compound, symmetry, case, theory, remark, result, measured
SnGe7S2Se6, Pm, +0.8% biaxial strain in the (001) plane, rev-vdW-DF2, -, first-shell Sn bond distance (max.) 2.764 Å; relative change in the (001) interplanar spacing -0.323 %, -
ordered AlAs0.5Sb0.5, "C222, orthorhombic", uniaxial strain ∥ [100]: -4.5%, PW91, -, calculated VBM–CBM gap 0.91 eV, -
SnPtS2Se2, "P2/m, monoclinic", -, optB88-vdW, -, calculated VBM–CBM gap 0.51 eV, -
LuScSi2O7, "C2, monoclinic", "+3.6% biaxial strain in (100), no Poisson relaxation", r2SCAN meta-GGA, -, calculated minimum direct energy gap 4.898 eV, -
RbCu3HfSe4, P-43m, -, HSE06 hybrid DFT, -, calculated minimum direct energy gap 2.849 eV, -
TiFePtNi, "Pmmm, orthorhombic", -, DFT-LDA, -, enthalpy of formation -0.59 eV per atom, -
elpasolite dipotassium sodium hexafluoroaluminate, -, -, HSE03, -, calculated VBM–CBM gap 9.10 eV, -
Ca2TiSnO6, "P4/mmm, tetragonal", -, DFT (PBEsol), -, length of lattice vector a 3.944 Å; cell length c 7.854 Å; mass per unit volume 4.659 g/cm³; average distance from each atom to its closest neighbor 2.094 Å, -
ordered Hf0.5Zr0.5Ta0.5Nb0.5O4, "Cmm2, orthorhombic", -, revPBE, -, calculated VBM–CBM gap 0.00 eV, -
GeSi3C3Sn, "P3m1, trigonal", P = 6 GPa, r2SCAN meta-GGA, -, relative change in volume ΔV/V_0 -3.897 %, -
LaScFe4, "F-43m, cubic", -, DFT (PBEsol), -, length of lattice vector a 7.091 Å; mass per unit volume 7.588 g/cm³; average distance from each atom to its closest neighbor 2.640 Å; minimum distance from Fe to its nearest neighbors 2.491 Å; first-shell Fe bond distance (max.) 2.523 Å, -
ordered NaAuTe0.5Se0.5, "P4mm, tetragonal", P = 1.5 GPa, PBEsol0, "doubtful: the k-mesh, or the interpolation on it, may be too coarse", calculated VBM–CBM gap 0.68 eV, -
sodium iron arsenide, "P4/nmm, tetragonal", -, DFT (PBE), -, DOS near E_F (about ±0.2 eV) 0.652 states/eV per atom; maximum spin magnetic moment on a single atom 1.824 μB, ordered moment = 0.17 μB (for Fe)
CrFeNi2P2, "P-62m, hexagonal", +1.5% (0001) biaxial strain, PET-OMat-S (machine-learned potential), -, E_strain 4.153 meV atom⁻¹; direction-averaged in-plane stress σ_ip (positive for tension) 4.292 GPa, -
In2NSb, "P4/mmm, tetragonal", -, PET-MAD-S 1.6 (machine-learned potential), -, enthalpy of formation 0.75 eV per atom, -
TiV2NbO8, C2/m, +2.4% biaxial strain in the (010) plane, DFT (PBE), -, net magnetization 0.25 μ_B/atom, -
zinc-blende CdTe, F-43m, "-3% biaxial strain in the (001) plane, other dimensions held", SevenNet-0 (machine-learned potential), -, E_strain 15.90 meV atom⁻¹; direction-averaged in-plane stress σ_ip (positive for tension) -2.481 GPa, -
NaAlSiO4, "P63, hexagonal", -, SevenNet-l3i5 (machine-learned potential), -, enthalpy of formation -2.72 eV per atom, "NaAlSiO4 (nepheline, P63): formation enthalpy = -490.9 kcal/mol (298 K)"
ScIn2N3, Cmc21, -, DFT (PBE), -, volume 15.5 Å³ per atom, -
beta-silicon carbide, -, -, GW (G0W0@PBE), -, calculated VBM–CBM gap 2.25 eV, "band gap = 2.36 eV (3C, 300 K)"
tin monosulfide, -, "2D sheet, both in-plane lattice constants changed by +0.75%", DFT (PBEsol), -, hole eff. mass (directional harmonic avg.) 0.167 mₑ; E_strain 0.497 meV atom⁻¹; mean in-plane stress (σ_xx + σ_yy)/2 (negative in compression) 0.405 N/m, -
Cs2Zn3N2Se, "P6/mmm, hexagonal", P = 3 GPa, HSE06@PBE, -, calculated minimum direct energy gap 1.287 eV, -
InScMn2O6, P-3m1, -3.6% biaxial strain in the (0001) plane, DFT (PBEsol), -, volume 10.8 Å³ per atom, -
LaTi2RuO6, "Cm, monoclinic", -, SevenNet-l3i5 (machine-learned potential), doubtful, volume 12.1 Å³ per atom, -
ordered Cd0.6Zn0.4S0.6Se0.4, "Cm, monoclinic", shear strain of +1.12% between the [001] and [010] directions, DFT (PBEsol), -, average distance from each atom to its closest neighbor 2.407 Å; minimum distance from Se to its nearest neighbors 2.434 Å; first-shell Se bond distance (max.) 2.627 Å, -
Nb2S5, "I4/mmm, tetragonal", -, WC, -, DOS near E_F (about ±0.2 eV) 0.455 states/eV per atom, -
MgO, Fm-3m, -1.6% uniaxial strain along [111], rigid-ion Morse (force field), -, volume 9.5 Å³ per atom, "unstrained MgO (Fm-3m): volume = 9.34 Å³/atom (296 K, diffraction)"
WSSe, -, "2D sheet, both in-plane lattice constants changed by +2%", HSE06 hybrid DFT, doubtful, valence band maximum below the vacuum level 6.14 eV, -
ordered HgSe0.5Te0.5, "P-4m2, tetragonal", -, DFT (PBE), -, volume 33.8 Å³ per atom, -
Fe3CoB2, "Fmm2, orthorhombic", uniaxial strain ∥ [010]: +0.8%, DFT (PBE), -, length of lattice vector a 4.203 Å; unit-cell parameter b 7.142 Å; cell length c 7.134 Å; mass per unit volume 7.696 g/cm³; average distance from each atom to its closest neighbor 2.137 Å; minimum distance from Co to its nearest neighbors 2.150 Å, -
alpha-NiS, P63/mmc, +1.2% biaxial strain in the (11-20) plane, DFT (PBEsol), doubtful, Fermi-surface average of v_F 3.440 10⁵ m/s, -
ScPb2TaO6, "Pmm2, orthorhombic", -1% (001) biaxial strain, DFT (PBEsol), -, volume 13.4 Å³ per atom, -